First-principles data

## Al1 Ba1 Pd2 (space group No. 194)
r²SCAN results
length of lattice vector a: 4.400 Å
lattice parameter c: 11.39 Å
ρ: 6.561 g/cc
mean nearest-neighbour distance: 2.784 Å

## Ag1 Cl7 Cs2 (space group No. 139)
GGA-PBEsol results
bulk modulus: 15 GPa

## FeSbS (space group P21/c)
GGA-PBEsol results
mean atomic volume: 16.0 A^3/atom
observed: volume 16.63 Å³/atom (diffraction)

## Ba1 Co2 Cu1 (space group No. 8)
HISS results
mean density of states in a window of roughly ±0.4 eV centred on EF: 0.431 states/eV per atom
spin polarisation in the vicinity of the Fermi level: -11.63 %
highest spin moment of any atom: 2.049 Bohr magnetons

## Cu4 In2 Ti1 Zr1 (space group No. 123)
GGA-PBEsol results
mean density of states in a window of roughly ±0.2 eV centred on EF: 0.415 states/eV per atom
modulus of rigidity (Hill average): 55.47 GPa
VRH Young's modulus: 146.3 GPa
elastic tensor component C11: 230.3 GPa
elastic tensor component C12: 56.43 GPa
elastic tensor component C13: 117.3 GPa

## Al1 Ba1 O1 Sr2 (space group No. 123)
SOGGA results
bulk modulus: 41 GPa

## Li9 N1 Se3 (space group No. 221), using the Li9NS3 cell parameters
HSE results
calculated band gap Eg: 3.18 eV

## Ir1 Rb1 S2 (space group No. 166)
DFT-LDA results
electron effective mass: 0.35 m_e

## Hf3TiCN3 (space group Pm-3m)
HSE results
lowest zone-center optical phonon frequency (negative if imaginary): 153.8 cm⁻¹

## Ag1 Al1 Mg2 Se4 (space group No. 121), biaxially strained by +2.4% in the (001) plane
TPSS results
calculated Eg (direct): 1.927 eV

## In3GaSbAs3 (space group Amm2)
r²SCAN+D3(BJ) results
mean atomic volume: 28.1 A^3/atom

## Ga1 N5 Sc2 Y2 (space group No. 71)
PET-OMAD-S (machine-learned potential) results
mean atomic volume: 12.2 A^3/atom

## Al1 Ga3 In1 N5 (space group No. 160)
PET-OMAD-S (machine-learned potential) results
lowest zone-center optical phonon frequency (negative if imaginary): 68.70 cm⁻¹
isotropic average of the lattice thermal conductivity tensor at 300 K: 61.68 W m-1 K-1
in-plane (⊥ c) lattice thermal conductivity at 300 K: 76.03 W m-1 K-1
average lattice thermal conductivity of the isotopically pure crystal at 300 K: 65.93 W m-1 K-1

## C4 Ta3 W1 (space group No. 38)
HSE results
mean atomic volume: 13.5 A^3/atom

## Zn3V2O8 (space group P-1)
HSE results
ρ: 4.324 g/cc
mean nearest-neighbour distance: 1.759 Å
length of lattice vector a: 5.264 Å
b lattice parameter: 5.327 Å
lattice parameter c: 6.774 Å
average first-shell bond length around the Zn site: 2.037 Å
observed: Zn3V2O8 (Cmce): density 5000 kg/m³

## SrMoF6 (space group P312)
r²SCAN results
net magnetic moment μ: 0.25 Bohr magnetons per atom

## Ga1 Ni2 Pd1 (space group No. 123)
HSE results
remark: doubtful: it relaxed to a cell whose proportions differ from the given one's by over 8%
mean density of states in a window of roughly ±0.2 eV centred on EF: 0.244 states/eV per atom
spin polarisation in the vicinity of the Fermi level: 7.64 %
highest spin moment of any atom: 0.791 Bohr magnetons

## Ga2Te2S (space group Cc)
GGA-PBEsol results
static k value: 10.9

## ordered CdS0.25Se0.75 (space group No. 6), biaxially strained by -0.8% in the (001) plane
Stillinger-Weber (force field) results
remark: without LO-TO splitting
top zone-centre optical mode: 357 cm⁻¹

## Ba3 O7 Sr4 (space group No. 71), [001] axis strained uniaxially by -1.2%
GGA-PBEsol results
static k value: 60.8

## Al1 H6 La1 (space group No. 225)
GW (G0W0@HSE06) results
calculated band gap Eg: 4.42 eV

## barium metatantalate (space group No. 12)
vdW-DF2 results
remark: doubtful
hole effective mass (harmonic mean over directions): 1.500 m_e

## Au2 Ca1 Pb2 Sc1 (space group No. 164)
PET-OMat-S (machine-learned potential) results
modulus of rigidity (Hill average): 15.62 GPa
VRH Young's modulus: 42.20 GPa
elastic tensor component C11: 98.45 GPa
elastic tensor component C12: 47.36 GPa
elastic tensor component C13: 34.77 GPa
elastic tensor component C33: 43.11 GPa

## Al1 Ga1 In2 Te4 (space group No. 1)
DFT-LDA results
remark: doubtful: the gap is so narrow that the bands may be crossed or inverted
calculated Eg (direct): 0.346 eV

## F6 Li1 Ru1 (space group No. 149), biaxially strained by +3% in the (11-20) plane
GGA-PBEsol results
mean atomic volume: 12.7 A^3/atom

## LiRuCl6 (space group P-1)
M08-SO results
highest spin moment of any atom: 2.497 Bohr magnetons

## Fe1 W5 (space group No. 123)
HSE results
calculated band gap Eg: 0.00 eV

## Cu2Al2SO3 (space group Pm)
LDA+U results
calculated band gap Eg: 0.00 eV

## In2NP (space group P3m1), +1.5% biaxial strain in the (0001) plane
GGA-PBEsol results
ΔE vs. the undeformed cell: 3.673 meV per atom
average in-plane stress (tensile positive): 1.929 GPa

## Fe1 Mn4 (space group No. 87)
r²SCAN+SOC results
calculated band gap Eg: 0.00 eV

## Al2 Ni4 Sc1 Zr1 (space group No. 187)
r²SCAN+rVV10 results
mean atomic volume: 14.3 A^3/atom

## CrMoPt4 (space group P4/mmm)
MACE-MPA-0 (machine-learned potential) results
highest phonon frequency at q = 0 for the cell used in the calculation: 242.9 cm⁻¹